Compound  Space group  System  Functional  V/N [A^3/atom]  experimental value
cubic BaSnO3  #221  at 2 GPa  hybrid DFT (HSE06)  13.9  BaSnO3 (Pm-3m) at ambient pressure: volume = 13.87 Å³/atom (diffraction)
rhombohedral NaLaIn2I6  #146  -3% uniaxial strain along [0001]  PET-OMat-S (machine-learned potential)  46.3  -
kesterite Cu2ZnGeS4  #82  -  hybrid DFT (HSE06)  18.9  -
cubic AsSe  #216  at 4.5 GPa  r²SCAN+D3(BJ)  26.9  AsSe (P21/c) at ambient pressure: volume = 26.61 Å³/atom (diffraction)